First-principles data

Rb2NaP (P63/mmc), -0.75% biaxial strain in the (0001) plane; HSE06; calculated band gap 0.83 eV
ZnO (P3m1), -1.2% biaxial strain in the (0001) plane; PBEsol (remark: without LO-TO splitting); top optical phonon 553 cm⁻¹ [lab value: ZnO (P63mc): highest zone-centre phonon 552 cm⁻¹ (the silent B1 mode, at 10 K, by inelastic neutron scattering, on a single crystal)]
CMgN₂ (Pnma), at 1.5 GPa; PBEsol; volume 10.3 Å³ per atom
magnesium mercury telluride MgHg₃Te₄ (P4̄3m); HSE06 (remark: doubtful: it includes the strain energy of another functional's geometry); energy of mixing from HgTe and MgTe in the F-43m structure 8.716 meV/atom
Cl₄SSe₃Y₄ (Fmm2), +1.5% shear strain between [100] and [001]; rVV10; lowest optical phonon at the zone centre (negative if imaginary) 58.78 cm⁻¹
zinc indium telluride ZnIn₂Te₄ (I4̄); PBEsol; density 5.838 g/cm³; mean distance to the nearest neighbour 2.694 Å; lattice constant a 6.102 Å; lattice constant c 12.31 Å; mean distance from the Zn site to its 4 nearest neighbours 2.648 Å [lab value: density 5.82 g/cm³ (thiogallate), a = 6.122, c = 12.24 Å (defect chalcopyrite, 298 K)]
intermetallic LaCu₂Al₃ (P6/mmm); PBEsol; resistivity times mean free path, ρλ (in the basal plane) 15.44 10⁻¹⁶ Ω m²; resistivity times mean free path, ρλ (along c) 20.27 10⁻¹⁶ Ω m²; Poisson's ratio (Hill average) 0.248; longitudinal speed of sound in a polycrystal 5.680 km/s; transverse speed of sound in a polycrystal 3.286 km/s; elastic Debye temperature 420.0 K
AgCuAl2O4 (P-6m2), -1.2% biaxial strain in the (0001) plane; r²SCAN; energy relative to the unstrained cell 3.709 meV/atom; mean in-plane stress, positive in tension -4.862 GPa
CaNiOS (Cmc2₁); PBEsol; energy of formation -1.57 eV per atom
GeN₈Y₆Zn (P4̄2m); evGW0@PBEsol; calculated smallest direct gap 1.177 eV
CdCu₂GeS₂Se₂ (Fmm2), -1.2% biaxial strain in the (001) plane; SCAN+rVV10; energy relative to the unstrained cell 2.105 meV/atom; mean in-plane stress, positive in tension -1.007 GPa
hexagonal B₂V, +3% uniaxial strain along [0001], other dimensions held; r²SCAN (remark: without LO-TO splitting); top optical phonon 933 cm⁻¹
intermetallic NiZn₃ (I4/mmm), on the lattice of NiAu3; r²SCAN; resistivity times mean free path, ρλ (mean over directions) 9.075 10⁻¹⁶ Ω m²; resistivity times mean free path, ρλ (in the basal plane) 8.783 10⁻¹⁶ Ω m²; resistivity times mean free path, ρλ (along c) 9.722 10⁻¹⁶ Ω m²
Mo2O2IBr3 (P1); rVV10 (remark: doubtful: it relaxed to a cell whose proportions differ from the given one's by over 8%); net moment 0.29 μB per atom
S₂Si (I4/mcm); RPA@r2SCAN; energy of formation 0.16 eV per atom [lab value: S2Si (Ibam): formation enthalpy -250.6 kJ/mol (298 K)]
magnesium indium selenide MgIn₂Se₄ (Fd3̄m); PET-OMat-S (machine-learned potential); volume 26.9 Å³ per atom
LaYS2 (R-3m); HSE06; energy of formation -2.29 eV per atom
Al2PAs (R-3m), +2.4% biaxial strain in the (0001) plane; PBEsol; density of states within about 0.2 eV of the Fermi level 0.341 states/eV per atom; energy relative to the unstrained cell 8.243 meV/atom; mean in-plane stress, positive in tension 3.227 GPa
Al₄As₃In₂N₃ (P3m1), on the lattice of Ga2Al4N3As3; HSE06; calculated band gap 0.00 eV
intermetallic FePt₂Ni (P4/mmm), -1.5% uniaxial strain along [001]; HSEsol; calculated band gap 0.00 eV
intermetallic WMo₇ (I4/mmm); PET-OMat-S (machine-learned potential); lowest optical phonon at the zone centre (negative if imaginary) 132.0 cm⁻¹
gallium aluminum nitride Ga₂AlN₃ (P3m1), at 5 GPa; r²SCAN; lowest optical phonon at the zone centre (negative if imaginary) 128.4 cm⁻¹; mean lattice thermal conductivity at 300 K 162.6 W/(m K); lattice thermal conductivity across the c axis at 300 K 182.7 W/(m K); lattice thermal conductivity along the c axis at 300 K 122.5 W/(m K); mean lattice thermal conductivity at 300 K with a single isotope of each element 183.9 W/(m K)
yttrium gallium selenide YGaSe₃ (R3m); rev-vdW-DF2; energy of formation -1.23 eV per atom
cadmium mercury zinc sulfide CdHgZn₂S₄ (Cm); r²SCAN; static permittivity 11.3
AlGa2PAs2 (I-4m2), +3% uniaxial strain along [100], other dimensions held; r²SCAN; energy relative to the unstrained cell 9.129 meV/atom; uniaxial stress, positive in tension 4.273 GPa
thallium yttrium telluride TlYTe₂ (R3m), on the lattice of TlBiTe2; PET-OMat-S (machine-learned potential) (remark: without LO-TO splitting); top optical phonon 158 cm⁻¹
intermetallic Sr₄CuAu (P4/mmm); PET-OMat-S (machine-learned potential); elastic constant C11 29.46 GPa; elastic constant C12 28.19 GPa; elastic constant C13 10.18 GPa; elastic constant C33 47.33 GPa; elastic constant C44 -3.98 GPa
B₂CCaPt₂ (I4/mmm), on the lattice of SrPt2B2C; r2SCAN+rVV10; density of states within about 0.2 eV of the Fermi level 0.129 states/eV per atom
CaMg3H4N4 (P2); PET-OMat-S (machine-learned potential); bulk modulus 72 GPa
Mg2Os2P (P4/mbm); PBEsol; energy of formation -0.17 eV per atom
intermetallic PtAl₄Sn (P4/mmm); optB88-vdW; energy of formation -0.40 eV per atom
Ag2ZnSnS4 (I-42m), +1% biaxial strain in the (110) plane, other dimensions held; HSE06; lowest optical phonon at the zone centre (negative if imaginary) 49.96 cm⁻¹